DFT results

Q: What does r2SCAN+SOC give for hexagonal Y₆RuSb₂ (space group P6̄2m)?
A: The DOS within ~0.4 eV of E_F is 0.927 states/eV per atom.

Task: estimate the r2SCAN+rVV10 result for tetragonal CrRh (space group P4/mmm).
Answer: calculated energy gap 0.0 eV

Task: estimate the HSE06 result for a rhombohedral ZnAlSbTe(112̄0) slab (space group R3m) (thickness t = 4.3 Å).
Answer: calculated direct band gap 2.667 eV

Task: estimate the HSE06 result for a (112̄0) thin film of Ni₂CuIn₂ (~8 Å thick, indexed on the ordered crystal's axes, outermost In replaced by Al).
Answer: calculated energy gap 0.0 eV

Task: estimate the HSE06 result for a rhombohedral Y₄Zn₃Al(101̄0) slab (space group R3̄m) (thickness t = 4.3 Å).
Answer: calculated energy gap 0.0 eV

Task: estimate the r2SCAN result for an indium dopant on a titanium site in Ti₂GaC MAX phase (1 out of 16).
Answer: ΔE_sub 3.4 eV

Task: estimate the MS0 result for tetragonal NiCu₅Al₂ (space group P4/mmm).
Answer: DOS within ~0.4 eV of E_F 0.365 states/eV per atom

Task: estimate the PBEsol result for Mn2FePtNiPd7 (space group Cm).
Answer: magnetic moment per atom 1.2 μ_B/atom

Task: estimate the PBEsol result for a neutral Fr vacancy in FrRb3Se2 (space group P-4m2) (24-atom cell, from the pure elements).
Answer: defect formation energy 2.4 eV

Q: What does r2SCAN+rVV10 give for a tungsten dopant on a molybdenum site (next to 4 Mo, 1 Ta and 3 Ti) in orthorhombic Ti₃TaMo₈ (space group Immm) (1 out of 24)?
A: The ΔE_sub is 0.2 eV.

Task: estimate the mBEEF result for the (10-10) surface of PdAgSn2 (space group P-3m1) (10.8 Å film).
Answer: DOS within ~0.2 eV of E_F 0.537 states/eV per atom

Task: estimate the PBEsol result for a monoclinic Au₄Cu₅Zn(110) slab (space group C2/m) (thickness t = 11.2 Å).
Answer: E_vac − E_F 4.8 eV

Q: What does HSE06 give for a monoclinic ordered CaS₀.₈Se₀.₂(010) slab (space group C2/m) (thickness t = 6.0 Å)?
A: The avg. NN distance r_NN is 2.808 Å, the film thickness (nucleus to nucleus) is 4.311 Å and the minimum distance between any two atoms is 2.758 Å.

Task: estimate the r2SCAN+rVV10 result for a trigonal AcScTeO₆(112̄0) slab (space group P312) (thickness t = 10.7 Å).
Answer: ionization potential 6.9 eV

Task: estimate the B1WC result for monoclinic CuSiO₃ (space group P2₁/m) (remark: not the ground state; doubtful).
Answer: calculated max. energy gap near E_F 2.934 eV
When CuSiO3 (dehydrated dioptase, R-3) is measured, the band gap is 3.52 eV (powder, 300 K, UV-VIS reflectance).

Task: estimate the HISS result for a platinum dopant on a copper site in orthorhombic CuGeO₃ (space group Pmma) (1 out of 6) (remark: not the ground state).
Answer: calculated max. energy gap near E_F 3.731 eV, calculated electronic gap between occupied and empty levels 3.731 eV, net spin magnetic moment per cell 5 Bohr magnetons and maximum atom-resolved spin moment 0.810 Bohr magnetons
In experiments on undoped CuGeO3 (orthorhombic chain germanate, Pmma), the band gap is 3.5 eV (optical absorption).

Task: estimate the MS-B86bl result for a neutral selenium-site vacancy in tetragonal LiCuIn₂Se₄ (space group I4̄2m) (32-atom supercell, elemental reference states) (remark: doubtful: it includes the strain energy of another functional's geometry).
Answer: defect formation energy 2.2 eV

Q: What does r2SCAN+rVV10 give for a neutral silver-site vacancy in orthorhombic AgCuIn₂Bi₂ (space group F222) (supercell size: 36 atoms)?
A: The DOS within ~0.4 eV of E_F is 0.386 states/eV per atom.

Q: What does PBEsol give for Hf substituting for W in wolframite-type MgWO4 (space group P2/c) (1 in 8)?
A: The net spin magnetic moment per cell is 2 Bohr magnetons and the maximum atom-resolved spin moment is 0.440 Bohr magnetons.

Task: estimate the HSE06 result for the (001) surface of LaPdIn2 (space group Cmcm) (11.2 Å film) (remark: doubtful: it includes the strain energy of another functional's geometry).
Answer: surface energy σ 1.1 J/m²

Q: What does r2SCAN give for Bi3AsSe2 (space group C2/c)?
A: The minimum distance between any two atoms is 2.940 Å.

Q: What does PBEsol give for a neutral indium-on-arsenic antisite (site 7 of 7) in monoclinic In₂Al₅As₇ (space group Cm) (42-atom supercell, elemental reference states) (remark: doubtful)?
A: The defect formation energy is 3.2 eV.

Q: What does MACE-MPA-0 (machine-learned potential) give for an orthorhombic AgInSe₂(010) slab (thickness t = 17.1 Å)?
A: The surface energy σ is 0.3 J/m².

Task: estimate the HSE06 result for a (100) thin film of K₂NaNbSe₄ (~12 Å thick, indexed on the ordered crystal's axes, outermost Se replaced by S).
Answer: calculated energy gap 2.6 eV